{"formula": "trigonal HfZr3Sn2N2", "sg": "P3m1", "xc": "MACE-MPA-0 (machine-learned potential)", "Voigt–Reuss–Hill shear modulus [GPa]": 75.49, "isotropic Young's modulus in the Voigt–Reuss–Hill (VRH) scheme [GPa]": 196.3, "elastic stiffness coefficient c11 [GPa]": 258.4, "elastic stiffness coefficient c12 [GPa]": 116.8, "elastic stiffness coefficient c13 [GPa]": 120.5, "elastic stiffness coefficient c33 [GPa]": 242.2}
{"formula": "HfSn4S3Se7", "sg": "P3m1", "xc": "rVV10", "Voigt–Reuss–Hill shear modulus [GPa]": 19.05, "isotropic Young's modulus in the Voigt–Reuss–Hill (VRH) scheme [GPa]": 48.43, "elastic stiffness coefficient c11 [GPa]": 101.8, "elastic stiffness coefficient c12 [GPa]": 29.03, "elastic stiffness coefficient c13 [GPa]": 17.07}
{"formula": "tetragonal Zr4AgZn", "sg": "P4/mmm", "xc": "MACE-MPA-0 (machine-learned potential)", "Voigt–Reuss–Hill shear modulus [GPa]": 33.40, "isotropic Young's modulus in the Voigt–Reuss–Hill (VRH) scheme [GPa]": 90.20, "elastic stiffness coefficient c11 [GPa]": 144.8, "elastic stiffness coefficient c12 [GPa]": 63.31, "elastic stiffness coefficient c13 [GPa]": 94.73, "elastic stiffness coefficient c33 [GPa]": 109.6}
{"formula": "tetragonal RuPtAl2", "sg": "P4/mmm", "xc": "MACE-MPA-0 (machine-learned potential)", "Voigt–Reuss–Hill shear modulus [GPa]": 103.2, "isotropic Young's modulus in the Voigt–Reuss–Hill (VRH) scheme [GPa]": 267.9, "elastic stiffness coefficient c11 [GPa]": 359.7, "elastic stiffness coefficient c12 [GPa]": 145.1, "elastic stiffness coefficient c13 [GPa]": 171.4, "elastic stiffness coefficient c33 [GPa]": 292.2}
{"formula": "rhombohedral MgZnGe2O6", "sg": "R3", "xc": "PET-OMAD-S (machine-learned potential)", "Voigt–Reuss–Hill shear modulus [GPa]": 78.39, "isotropic Young's modulus in the Voigt–Reuss–Hill (VRH) scheme [GPa]": 204.6, "max. Γ phonon freq. (computed cell) [1/cm]": 678.0, "mixing enthalpy with respect to R-3 MgGeO3 and R-3 ZnGeO3 [meV per atom]": -4.179, "ν (Hill average)": 0.305, "longitudinal sound velocity vl (polycrystalline) [km s⁻¹]": 7.079}
{"formula": "BaGeTeO6", "sg": "P-6c2", "xc": "DFT-PBEsol", "Voigt–Reuss–Hill shear modulus [GPa]": 44.76, "isotropic Young's modulus in the Voigt–Reuss–Hill (VRH) scheme [GPa]": 117.1, "elastic stiffness coefficient c11 [GPa]": 212.8, "elastic stiffness coefficient c12 [GPa]": 104.6, "elastic stiffness coefficient c13 [GPa]": 51.87}
{"formula": "tetragonal Sc3TiCu4", "sg": "P4/mmm", "xc": "MACE-MPA-0 (machine-learned potential)", "Voigt–Reuss–Hill shear modulus [GPa]": 42.14, "isotropic Young's modulus in the Voigt–Reuss–Hill (VRH) scheme [GPa]": 108.5, "elastic stiffness coefficient c11 [GPa]": 130.7, "elastic stiffness coefficient c12 [GPa]": 63.67, "elastic stiffness coefficient c13 [GPa]": 62.84, "elastic stiffness coefficient c33 [GPa]": 124.1}
{"formula": "cubic Sc4CuRu3", "sg": "Im-3m", "xc": "PET-OMAD-S (machine-learned potential)", "Voigt–Reuss–Hill shear modulus [GPa]": 53.07, "isotropic Young's modulus in the Voigt–Reuss–Hill (VRH) scheme [GPa]": 139.9, "max. Γ phonon freq. (computed cell) [1/cm]": 272.9, "mixing enthalpy with respect to Pm-3m ScRu and Pm-3m ScCu [meV per atom]": -54.56, "ν (Hill average)": 0.318, "longitudinal sound velocity vl (polycrystalline) [km s⁻¹]": 5.295}
{"formula": "rhombohedral RbNa2LaI6", "sg": "R3", "xc": "DFT-PBEsol", "Voigt–Reuss–Hill shear modulus [GPa]": 3.62, "isotropic Young's modulus in the Voigt–Reuss–Hill (VRH) scheme [GPa]": 9.84, "elastic stiffness coefficient c11 [GPa]": 16.40, "elastic stiffness coefficient c12 [GPa]": 10.51, "elastic stiffness coefficient c13 [GPa]": 8.77}
{"formula": "monoclinic BaCa2I4Br2", "sg": "C2", "xc": "PET-MAD-S 1.6 (machine-learned potential)", "Voigt–Reuss–Hill shear modulus [GPa]": 6.53, "isotropic Young's modulus in the Voigt–Reuss–Hill (VRH) scheme [GPa]": 17.58, "max. Γ phonon freq. (computed cell) [1/cm]": 199.6, "mixing enthalpy with respect to P-31m BaCa2Br6 and P-31m BaCa2I6 [meV per atom]": -0.180, "ν (Hill average)": 0.346, "longitudinal sound velocity vl (polycrystalline) [km s⁻¹]": 2.691}
{"formula": "monoclinic Cd2MgHg2ZnS6", "sg": "Cm", "xc": "SevenNet-0 (machine-learned potential)", "Voigt–Reuss–Hill shear modulus [GPa]": 16.44, "isotropic Young's modulus in the Voigt–Reuss–Hill (VRH) scheme [GPa]": 44.63, "max. Γ phonon freq. (computed cell) [1/cm]": 317.4, "mixing enthalpy with respect to Cm Cd2Hg3ZnS6 and Cm Cd2Mg3ZnS6 [meV per atom]": 3.632, "ν (Hill average)": 0.357, "longitudinal sound velocity vl (polycrystalline) [km s⁻¹]": 3.834}
{"formula": "rhombohedral MgCdZn2Se4", "sg": "R3m", "xc": "MACE-MPA-0 (machine-learned potential)", "Voigt–Reuss–Hill shear modulus [GPa]": 18.50, "isotropic Young's modulus in the Voigt–Reuss–Hill (VRH) scheme [GPa]": 49.15, "elastic stiffness coefficient c11 [GPa]": 74.94, "elastic stiffness coefficient c12 [GPa]": 37.21, "elastic stiffness coefficient c13 [GPa]": 29.69, "elastic stiffness coefficient c33 [GPa]": 86.20}
{"formula": "orthorhombic Cu2Ag", "sg": "Cmcm", "xc": "MACE-MPA-0 (machine-learned potential)", "Voigt–Reuss–Hill shear modulus [GPa]": 28.18, "isotropic Young's modulus in the Voigt–Reuss–Hill (VRH) scheme [GPa]": 77.66, "ν (Hill average)": 0.378, "longitudinal sound velocity vl (polycrystalline) [km s⁻¹]": 3.951, "polycrystalline shear wave velocity [km s⁻¹]": 1.751, "elastic Debye temperature θD [K]": 243.3}
{"formula": "orthorhombic CoNiCuAl3", "sg": "Amm2", "xc": "MACE-MPA-0 (machine-learned potential)", "Voigt–Reuss–Hill shear modulus [GPa]": 54.58, "isotropic Young's modulus in the Voigt–Reuss–Hill (VRH) scheme [GPa]": 144.5, "ν (Hill average)": 0.324, "longitudinal sound velocity vl (polycrystalline) [km s⁻¹]": 6.011, "polycrystalline shear wave velocity [km s⁻¹]": 3.067, "elastic Debye temperature θD [K]": 440.8}
{"formula": "tetragonal LaAgOS", "sg": "P4/nmm", "xc": "PET-OMAD-S (machine-learned potential)", "Voigt–Reuss–Hill shear modulus [GPa]": 33.53, "isotropic Young's modulus in the Voigt–Reuss–Hill (VRH) scheme [GPa]": 88.15, "elastic stiffness coefficient c11 [GPa]": 135.8, "elastic stiffness coefficient c12 [GPa]": 39.16, "elastic stiffness coefficient c13 [GPa]": 53.75, "elastic stiffness coefficient c33 [GPa]": 151.2}
{"formula": "Fe2Pd2Al", "sg": "R-3m", "xc": "PET-OMat-S (machine-learned potential)", "Voigt–Reuss–Hill shear modulus [GPa]": 50.01, "isotropic Young's modulus in the Voigt–Reuss–Hill (VRH) scheme [GPa]": 134.4, "elastic stiffness coefficient c11 [GPa]": 254.2, "elastic stiffness coefficient c12 [GPa]": 116.2, "elastic stiffness coefficient c13 [GPa]": 79.52, "elastic stiffness coefficient c33 [GPa]": 240.5}
{"formula": "triclinic Ca4ZnHg3As4", "sg": "P1", "xc": "PET-MAD-S 1.6+D3(BJ) (machine-learned potential)", "Voigt–Reuss–Hill shear modulus [GPa]": 22.44, "isotropic Young's modulus in the Voigt–Reuss–Hill (VRH) scheme [GPa]": 58.55, "max. Γ phonon freq. (computed cell) [1/cm]": 219.2, "mixing enthalpy with respect to C2/m CaZnAs and C2/m CaHgAs [meV per atom]": -13.54, "ν (Hill average)": 0.305, "longitudinal sound velocity vl (polycrystalline) [km s⁻¹]": 3.529}
{"formula": "monoclinic Li2TeSeO6F2", "sg": "Cm", "xc": "HSE06+D3(BJ)", "Voigt–Reuss–Hill shear modulus [GPa]": 11.61, "isotropic Young's modulus in the Voigt–Reuss–Hill (VRH) scheme [GPa]": 28.81, "max. Γ phonon freq. (computed cell) [1/cm]": 1029, "mixing enthalpy with respect to C2/m LiSeO3F and C2/m LiTeO3F [meV per atom]": 4.008, "ν (Hill average)": 0.241}
{"formula": "Pd2AgCu3", "sg": "P4/mmm", "xc": "PET-OMat-S (machine-learned potential)", "Voigt–Reuss–Hill shear modulus [GPa]": 35.15, "isotropic Young's modulus in the Voigt–Reuss–Hill (VRH) scheme [GPa]": 97.06, "elastic stiffness coefficient c11 [GPa]": 143.4, "elastic stiffness coefficient c12 [GPa]": 133.3, "elastic stiffness coefficient c13 [GPa]": 128.2, "elastic stiffness coefficient c33 [GPa]": 151.9}
{"formula": "orthorhombic IrAsS", "sg": "Pca2_1", "xc": "DFT-PBEsol", "Voigt–Reuss–Hill shear modulus [GPa]": 118.8, "isotropic Young's modulus in the Voigt–Reuss–Hill (VRH) scheme [GPa]": 295.2, "ν (Hill average)": 0.242, "longitudinal sound velocity vl (polycrystalline) [km s⁻¹]": 5.817, "polycrystalline shear wave velocity [km s⁻¹]": 3.393}
{"formula": "Sc6Ru2Li3Ag", "sg": "I4mm", "xc": "PET-OMat-S (machine-learned potential)", "Voigt–Reuss–Hill shear modulus [GPa]": 24.79, "isotropic Young's modulus in the Voigt–Reuss–Hill (VRH) scheme [GPa]": 62.86, "max. Γ phonon freq. (computed cell) [1/cm]": 355.6, "mixing enthalpy with respect to P4/mmm Sc3RuAg2 and P4/mmm Sc3RuLi2 [meV per atom]": -13.99, "ν (Hill average)": 0.268, "longitudinal sound velocity vl (polycrystalline) [km s⁻¹]": 4.312}
{"formula": "BaRhCoP2", "sg": "I-4m2", "xc": "PET-OMat-S (machine-learned potential)", "Voigt–Reuss–Hill shear modulus [GPa]": 31.65, "isotropic Young's modulus in the Voigt–Reuss–Hill (VRH) scheme [GPa]": 82.93, "elastic stiffness coefficient c11 [GPa]": 128.8, "elastic stiffness coefficient c12 [GPa]": 29.60, "elastic stiffness coefficient c13 [GPa]": 62.45, "elastic stiffness coefficient c33 [GPa]": 89.67}
{"formula": "B2 RuAl", "sg": "Pm-3m", "xc": "PET-OMAD-S (machine-learned potential)", "Voigt–Reuss–Hill shear modulus [GPa]": 98.94, "isotropic Young's modulus in the Voigt–Reuss–Hill (VRH) scheme [GPa]": 255.6, "elastic stiffness coefficient c11 [GPa]": 299.8, "elastic stiffness coefficient c12 [GPa]": 157.2, "elastic stiffness coefficient c44 [GPa]": 123.2, "max. Γ phonon freq. (computed cell) [1/cm]": 354.7, "observed": "shear modulus = 106 GPa (polycrystal, experimental column of Table 8), Young's modulus = 267 GPa (B2)"}
{"formula": "rhombohedral CaLaNS", "sg": "R3m", "xc": "PET-MAD-S 1.6 (machine-learned potential)", "Voigt–Reuss–Hill shear modulus [GPa]": 45.49, "isotropic Young's modulus in the Voigt–Reuss–Hill (VRH) scheme [GPa]": 114.4, "elastic stiffness coefficient c11 [GPa]": 135.0, "elastic stiffness coefficient c12 [GPa]": 59.35, "elastic stiffness coefficient c13 [GPa]": 43.67, "elastic stiffness coefficient c33 [GPa]": 143.0}
{"formula": "monoclinic Ta2NbCN2", "sg": "Pm", "xc": "PET-OMat-S (machine-learned potential)", "Voigt–Reuss–Hill shear modulus [GPa]": 161.2, "isotropic Young's modulus in the Voigt–Reuss–Hill (VRH) scheme [GPa]": 406.6, "ν (Hill average)": 0.261, "longitudinal sound velocity vl (polycrystalline) [km s⁻¹]": 6.564, "polycrystalline shear wave velocity [km s⁻¹]": 3.733, "elastic Debye temperature θD [K]": 542.1}
{"formula": "rhombohedral MgLu2SiO6", "sg": "R-3", "xc": "DFT-PBEsol", "Voigt–Reuss–Hill shear modulus [GPa]": 75.23, "isotropic Young's modulus in the Voigt–Reuss–Hill (VRH) scheme [GPa]": 194.2, "elastic stiffness coefficient c11 [GPa]": 318.8, "elastic stiffness coefficient c12 [GPa]": 125.1, "elastic stiffness coefficient c13 [GPa]": 54.39}
{"formula": "tetragonal WVSi2", "sg": "P4mm", "xc": "PET-OMAD-S (machine-learned potential)", "Voigt–Reuss–Hill shear modulus [GPa]": 113.5, "isotropic Young's modulus in the Voigt–Reuss–Hill (VRH) scheme [GPa]": 287.5, "elastic stiffness coefficient c11 [GPa]": 289.9, "elastic stiffness coefficient c12 [GPa]": 162.4, "elastic stiffness coefficient c13 [GPa]": 144.6, "elastic stiffness coefficient c33 [GPa]": 365.0}
{"formula": "orthorhombic AgRuGa", "sg": "Pmmm", "xc": "SevenNet-l3i5 (machine-learned potential)", "Voigt–Reuss–Hill shear modulus [GPa]": 41.30, "isotropic Young's modulus in the Voigt–Reuss–Hill (VRH) scheme [GPa]": 111.4, "ν (Hill average)": 0.348, "longitudinal sound velocity vl (polycrystalline) [km s⁻¹]": 4.701, "polycrystalline shear wave velocity [km s⁻¹]": 2.267, "elastic Debye temperature θD [K]": 283.4}
{"formula": "trigonal TiSn3SSe7", "sg": "P3m1", "xc": "rVV10", "Voigt–Reuss–Hill shear modulus [GPa]": 18.00, "isotropic Young's modulus in the Voigt–Reuss–Hill (VRH) scheme [GPa]": 46.12, "elastic stiffness coefficient c11 [GPa]": 98.49, "elastic stiffness coefficient c12 [GPa]": 28.85, "elastic stiffness coefficient c13 [GPa]": 18.01, "elastic stiffness coefficient c33 [GPa]": 34.53}
{"formula": "trigonal Sc2AlN3", "sg": "P-3m1", "xc": "DFT-PBEsol", "Voigt–Reuss–Hill shear modulus [GPa]": 156.8, "isotropic Young's modulus in the Voigt–Reuss–Hill (VRH) scheme [GPa]": 381.9, "elastic stiffness coefficient c11 [GPa]": 450.0, "elastic stiffness coefficient c12 [GPa]": 125.3, "elastic stiffness coefficient c13 [GPa]": 98.15}
{"formula": "orthorhombic Ga6NP5", "sg": "Pmm2", "xc": "GFN1-xTB (tight binding)", "Voigt–Reuss–Hill shear modulus [GPa]": 39.45, "isotropic Young's modulus in the Voigt–Reuss–Hill (VRH) scheme [GPa]": 99.75, "ν (Hill average)": 0.264, "theoretical Vickers hardness (Hv, empirical model) [GPa]": 5.956, "longitudinal sound velocity vl (polycrystalline) [km s⁻¹]": 5.623, "polycrystalline shear wave velocity [km s⁻¹]": 3.182}
{"formula": "monoclinic Hf2W", "sg": "C2/m", "xc": "PET-OMat-S (machine-learned potential)", "Voigt–Reuss–Hill shear modulus [GPa]": 48.27, "isotropic Young's modulus in the Voigt–Reuss–Hill (VRH) scheme [GPa]": 128.2, "ν (Hill average)": 0.328, "longitudinal sound velocity vl (polycrystalline) [km s⁻¹]": 3.554, "polycrystalline shear wave velocity [km s⁻¹]": 1.797, "elastic Debye temperature θD [K]": 220.9}